formula; space group; case; expt.; theory; remark; result
La6GePb2; Amm2; -; -; mBEEF; doubtful: it includes the strain energy of another functional's geometry; energy of formation -0.66 eV per atom
Pb2ZnBeAs4; I-42m; -; -; DFT (LDA); -; density of states within about 0.2 eV of the Fermi level 0.086 states/eV per atom
NbMo2Pt2Al4; C222; at 4 GPa; -; hybrid DFT (HSE06); -; calculated band gap 0.00 eV
Mn4HfTi; P-3m1; -; -; HSE03; -; density of states within about 0.4 eV of the Fermi level 0.741 states/eV per atom
Al5In2As4P3; R3m; P = 0.5 GPa; -; MS1; -; calculated band gap 1.10 eV
CoCaS2O8; C2/m; -0.5% [100] uniaxial strain; -; DFT (PBEsol); -; net moment 0.25 μB per atom
Pb4SSe2Te; R3m; R3m site ordering, fraction of unlike pairs = 30%; -; SevenNet-l3i5 (machine-learned potential); -; volume 30.6 Å³ per atom
AlCdPt6; P4/mmm; fixed Pt6InAl cell; -; DFT (PBEsol); -; bulk modulus 231 GPa
C8H10ClN3O; P-1; P = 1.5 GPa; C8H10ClN3O (P-1) at ambient pressure: volume 10.06 Å³/atom (150 K, diffraction); r2SCAN+D3(BJ); -; volume 9.1 Å³ per atom
C8H8OS2; P-1; biaxial ε∥ = +0.5%, (001) plane; -; MACE-MPA-0+D3(BJ) (machine-learned potential); doubtful: it relaxed to a cell whose proportions differ from the given one's by over 8%; "energy relative to the unstrained cell 0.035 meV/atom; mean in-plane stress, positive in tension 0.115 GPa"
Pd2TeSeO6; Cm; -1% [010] uniaxial strain; -; rVV10; doubtful; hole mass (harmonic mean over directions) 2.258 m_e
Sn2BaRb2Se4; C2/m; -; -; PET-OMat-S (machine-learned potential); -; "shear modulus (Hill average) 6.20 GPa; Young's modulus (Hill average) 16.58 GPa; Poisson's ratio (Hill average) 0.337; longitudinal speed of sound in a polycrystal 2.395 km/s; transverse speed of sound in a polycrystal 1.188 km/s; elastic Debye temperature 120.0 K"
TiAg2SSe2; Cmc2_1; -; -; PET-OMAD-S (machine-learned potential); -; volume 22.9 Å³ per atom
La2PbSe3; P-3m1; -; -; SevenNet-0 (machine-learned potential); -; lowest optical phonon at the zone centre (negative if imaginary) 27.85 cm⁻¹
CuPtWNb; Pmm2; P = 16 GPa; -; DFT (PBEsol); -; "density of states within about 0.2 eV of the Fermi level 0.658 states/eV per atom; mean Fermi velocity 4.031 10⁵ m/s"
Mn2IrCo2PtAl2; P-4m2; -; -; WC; -; calculated band gap 0.00 eV
C2N4O4S3; C2/c; -3% biaxial strain in the (001) plane, other dimensions held; -; r2SCAN+D3(BJ); -; mean electron mass 2.59 electron masses
HgCa2O2Cl2; C2/m; -; -; MACE-MPA-0+D3(BJ) (machine-learned potential); -; volume 19.8 Å³ per atom
Cr3NaO6; Cc; -; -; PBE+U; -; energy of formation -2.10 eV per atom
MgAgCd2Te4; Ama2; on the lattice of MgAgZn2Te4; -; DFT (r2SCAN); -; "mean distance to the nearest neighbour 2.689 Å; mean distance from the Cd site to its 4 nearest neighbours 2.736 Å"
Zn3MgO4; Pm; -1.5% [001] uniaxial strain; -; DFT (PBEsol); doubtful; static permittivity 8.6
hexagonal NiSrO3; -; -; -; r2SCAN+SOC; -; volume 11.9 Å³ per atom
WRuCu; I4mm; on the lattice of NbRuCu; -; r2SCAN+rVV10; -; "density of states within about 0.2 eV of the Fermi level 0.649 states/eV per atom; mean Fermi velocity 2.612 10⁵ m/s; spin polarisation near the Fermi level 20.75 %; largest spin moment on one atom 0.471 μB"
Pb4Ni3; C2/m; -; -; MACE-MPA-0 (machine-learned potential); -; volume 20.8 Å³ per atom
Al5Fe; P-62m; -; -; SCAN+rVV10; -; net moment 0.14 μB per atom
Zr3Ni4Ge2Si2; Immm; +3% biaxial strain in the (010) plane; -; DFT (r2SCAN); -; "density of states within about 0.4 eV of the Fermi level 0.403 states/eV per atom; energy relative to the unstrained cell 25.79 meV/atom; mean in-plane stress, positive in tension 8.888 GPa"
AlGaInN3; I2_12_12_1; -; -; MACE-MPA-0 (machine-learned potential); -; "shear modulus (Hill average) 84.23 GPa; Young's modulus (Hill average) 215.0 GPa; highest zone-centre vibration of the computed cell 730.1 cm⁻¹; Poisson's ratio (Hill average) 0.277; Vickers hardness (empirical estimate) 12.72 GPa; longitudinal speed of sound in a polycrystal 6.972 km/s"
Rh4Y3CeP4; C2; biaxial ε∥ = +2%, (001) plane; -; r2SCAN+rVV10; doubtful: the average over energy may be far from the value at the Fermi level itself, and can even change the other way; density of states within about 0.4 eV of the Fermi level 0.858 states/eV per atom
GaBN2; P-6m2; P = 3 GPa; -; HSE06+D3; -; calculated smallest direct gap 3.005 eV
GaEu3P3; Cmce; -; a = 18.543, b = 6.335, c = 12.276 Å (diffraction, on the paper's own axes); PBE+U; -; "lattice constant a 18.65 Å; lattice constant b 6.363 Å; lattice constant c 12.33 Å"
C20H14N2O8; P-1; at 4 GPa; -; DD-RSH-CAM; -; calculated band gap 3.75 eV
In4GaAs2Sb3; I-4m2; +3% [100] uniaxial strain; -; DFT (PBEsol); -; volume 31.1 Å³ per atom